Simulation summary

Calculations on Te substituting for S in Cd3SeS2 (Imm2) (1 in 10) with DFT-LDA (remark: doubtful: it includes the strain energy of another functional's geometry) yield a substitution energy of 0.80 eV.

Calculations on cubic Laves phase Be₂Cu with DFT-LDA yield a density of states within about 0.4 eV of the Fermi level of 0.186 states/eV per atom.

Calculations on monoclinic Br₆FeNi₂ (C2/m) with rev-vdW-DF2 yield an energy of formation of -0.60 eV per atom.

With DFT (PBE), we obtain for an orthorhombic NaSn₂(100) slab (Fmmm) (9.3-Å-thick slab) (remark: doubtful) a density of states within about 0.2 eV of the Fermi level of 0.471 states/eV per atom.

Calculations on an atomically thin sheet of monoclinic MoO₆W (Pm) (1 ML) with DFT-LDA (remark: doubtful) yield an ionization potential of 8.24 eV.

With PET-OMat-S (machine-learned potential), we obtain for HfSnSe2Te2 (Pm) (remark: doubtful: it includes the strain energy of another functional's geometry) an energy of formation of -0.61 eV per atom.

Calculations on orthorhombic Al₅As₆Ga (Pmm2) with PET-OMat-S (machine-learned potential) yield a volume of 23.6 Å³ per atom.

Calculations on the (11-20) surface of InBP2 (R3m) (7.3 Å film) with DFT (PBEsol) yield a theoretical smallest direct gap of 0.753 eV.

Calculations on orthorhombic AsInMg₁₀ (Amm2) with DFT (PBE) yield a density of states within about 0.4 eV of the Fermi level of 0.401 states/eV per atom.

With DFT (PBEsol), we obtain for monoclinic Al₂As₂GaInSb₂ (Pm) a volume of 27.1 Å³ per atom.

With DFT (PBE), we obtain for a corundum-type In₂O₃(0001) slab (12.1-Å-thick slab) a theoretical smallest direct gap of 1.107 eV. In experiments on bulk In2O3 (cubic bixbyite, Ia-3), the band gap is 2.7 eV (single crystal, photoemission).

Calculations on the (010) surface of Pt2GeSi (Pmn21) (11.6 Å film) with DFT (PBE) yield a work function of 4.75 eV.

Calculations on an orthorhombic AuCoFe₂(110) slab (Pmmm) (4.3-Å-thick slab) with DFT (PBE) yield a surface energy of 1.46 J/m².

With DFT (PBE), we obtain for the (010) surface of CuInSSe (Cc) (12.1 Å film) a theoretical smallest direct gap of 0.491 eV. When bulk CuInSSe (alloy, I-42d) is measured, the band gap is 1.2 eV.

With DFT (PBE), we obtain for a tetragonal HfO₄Ti(001) slab (P4̄2₁m) (18.5-Å-thick slab) an ionization potential of 4.94 eV.

With DFT (PBE), we obtain for a zinc-blende CdO(110) slab (14.6-Å-thick slab) a mean distance to the nearest neighbour of 2.181 Å, a distance between the film's outermost nuclei of 12.71 Å and a shortest distance between two atoms of 2.091 Å.